DFT results

Ga4AlAs5 (I-4, #82), neutral arsenic vacancy defect (next to 4 Ga), supercell size: 30 atoms
functional: DFT-PBEsol
avg. 1NN radial relaxation around the defect (+ outward, − inward): -0.334 Å
largest host-atom relaxation distance: 0.373 Å

beta-ZrNCl, nanosheet, 2-layer-thick film
functional: vdW-DF-C09
computed band gap: 1.74 eV
experiment: bulk ZrNCl (R-3m): band gap = 3.0 eV